Calculations on Pd4Nb (space group #87) (-1.5% isotropic strain within the (001) plane) with r²SCAN-L yield an atomic volume of 15.4 A^3/atom.
Calculations on CoCa4 (space group #221) with GGA-PBEsol yield an atomic volume of 32.2 A^3/atom.
With HISS+SOC, we obtain for MoWSiGe3 (space group #8) a theoretical E_gap of 0.00 eV.
With r²SCAN, we obtain for Tl2ZrCl4IBr (space group Cm) (+1.5% biaxial strain in the (001) plane) a softest optical mode frequency at q = 0 (negative if unstable) of 18.69 cm^-1, a mean clamped-ion dielectric constant of 3.909 and a mean long-wavelength refractive index of 1.977.
With GGA-PBEsol, we obtain for LiLu2NbO6 (space group R3) an elastic tensor component C33 of 73.70 GPa, an elastic tensor component C44 of 52.29 GPa, a ν_VRH of 0.201, a longitudinal sound speed in the polycrystalline material of 4.447 km s⁻¹, a polycrystalline transverse sound velocity of 2.721 km s⁻¹ and a Debye temperature Θ_D from the average sound velocity of 385.9 K.
With TASK, we obtain for Al6P4AsSb (space group #156) a hole effective mass (harmonic mean over directions) of 0.299 m0.
With PET-MAD-S 1.6 (machine-learned potential), we obtain for Cu2Rh4Zr5Hf (space group #107) a polycrystalline transverse sound velocity of 1.435 km s⁻¹ and a Debye temperature Θ_D from the average sound velocity of 186.7 K.
Calculations on L12-ordered Pt3Co (under +1.2% shear between [110] and [001]) with PBEsol+DMFT yield a theoretical E_gap of 0.00 eV.
Calculations on CdPt5 (space group #12) (same cell size and shape as Pt5Zn) with MACE-MPA-0 (machine-learned potential) (remark: without LO-TO splitting) yield a top zone-centre optical mode of 215 cm^-1.
With vdW-DF-cx, we obtain for Sb3Se2 (space group #139) (remark: doubtful: it includes the strain energy of another functional's geometry) a ΔH_f of 0.12 eV atom⁻¹.
Calculations on Mg3CdO4 (space group #115) with r²SCAN (remark: doubtful) yield a hole effective mass (harmonic mean over directions) of 1.399 m0.
With PET-MAD-S 1.6 (machine-learned potential), we obtain for ZnSnF6 (zinc hexafluorostannate) (space group #149) a softest optical mode frequency at q = 0 (negative if unstable) of 121.7 cm^-1.
Calculations on Al2In2PAs3 (space group C2/m) (+3.6% biaxial strain in the (001) plane, other dimensions held) with r²SCAN (remark: without LO-TO splitting) yield a top zone-centre optical mode of 217 cm^-1.
With r²SCAN, we obtain for RuRh2Pt (space group I-4m2) (+1.5% uniaxial strain along [001]) a strain averaged over the two transverse directions of -0.449 %.
Calculations on AuTlI2 (space group #12) (uniaxially strained by +1% along [001]) with r²SCAN yield an atomic volume of 42.2 A^3/atom.
With BLYP, we obtain for wurtzite gallium(III) phosphide (space group #186) (+1.5% isotropic strain within the (11-20) plane) (remark: doubtful) a low-frequency dielectric constant of 13.9. In the lab, unstrained GaP (zincblende, F-43m) shows a static permittivity of 11.1 (300 K).
Calculations on Na2S2O5 (space group #11) with HSE yield a theoretical E_gap of 4.63 eV.
With GGA-PBEsol, we obtain for Al4GaP2As3 (space group #119) (uniaxially strained by +1.5% along [110]) a low-frequency dielectric constant of 11.7.
Calculations on RuNbTa2 (space group #123) with r²SCAN yield a density of states within about 0.4 eV of the Fermi energy of 0.524 states/eV per atom.
Calculations on TaVCu6Zn4 (space group I4/mmm) (at 5 GPa) with MACE-MPA-0 (machine-learned potential) yield an atomic volume of 12.7 A^3/atom.
With AM05, we obtain for B2 RhMn (+2.4% isotropic strain within the (110) plane) (remark: without LO-TO splitting) a top zone-centre optical mode of 236 cm^-1.
With r²SCAN+rVV10, we obtain for NiIr2 (space group #164) (uniaxially strained by -2% along [11-20]) a density of states within about 0.2 eV of the Fermi energy of 1.077 states/eV per atom, an average band velocity magnitude at E_F of 4.504 10⁵ m/s, a spin polarization near E_F of -22.84 %, a largest atomic spin magnetic moment of 0.525 Bohr magnetons, a strain-induced change in total energy of 8.996 meV atom⁻¹ and a uniaxial stress (tension positive) of -11.44 GPa.
Calculations on HgZn3Ba4As4 (space group #1) (same cell size and shape as Ca4Zn3HgAs4) with PBE0 yield a theoretical E_gap of 1.41 eV.
Calculations on Sn3Ge8Pb (space group #156) with r²SCAN yield a crystal density of 5.807 g/cm³, a mean nearest-neighbour (NN) spacing of 2.569 Å, an a-axis length of 4.238 Å, a c-axis lattice parameter of 21.03 Å and a mean Pb-site bond distance (CN = 4) of 2.678 Å.
Calculations on Ga5P4As (space group #82) with GGA-PBEsol (remark: doubtful) yield an electron effective mass m* of 0.31 m0.
With HSE, we obtain for BaO2 (barium dioxide) (space group #71) a theoretical direct band gap of 4.002 eV.
Calculations on TeO2 (tellurium(IV) oxide) (space group #26) with rVV10 (remark: without LO-TO splitting) yield a top zone-centre optical mode of 742 cm^-1. In experiments on TeO2 (alpha-TeO2 tetragonal, P41212), the highest zone-centre phonon is 784 cm⁻¹ (single crystal, polarized Raman).
Calculations on SrV2O6 (strontium metavanadate) (space group #12) with HSE yield a theoretical direct band gap of 4.664 eV, a G_H of 22.48 GPa, a VRH Young's modulus of 57.27 GPa, a ν_VRH of 0.274, a longitudinal sound speed in the polycrystalline material of 4.753 km s⁻¹ and a polycrystalline transverse sound velocity of 2.653 km s⁻¹.
Calculations on BaIn2Cl2Br2 (space group #12) (same cell size and shape as In2PbCl2Br2) with r²SCAN+rVV10 (remark: doubtful: it relaxed to a cell whose proportions differ from the given one's by over 8%) yield a softest optical mode frequency at q = 0 (negative if unstable) of 28.30 cm^-1.
Calculations on PtCo (space group #51) with OFR2 (remark: not the ground state; doubtful: it includes the strain energy of another functional's geometry) yield a ΔH_f of -0.04 eV atom⁻¹. In experiments on PtCo (P4/mmm), the formation enthalpy is -25 kJ/mol (thermochemical compilation).
With GGA-PBEsol, we obtain for In3CuN2S2 (space group #115) a softest optical mode frequency at q = 0 (negative if unstable) of 61.79 cm^-1.
With r²SCAN, we obtain for WPtAg (space group P4/nmm) a softest optical mode frequency at q = 0 (negative if unstable) of 39.92 cm^-1.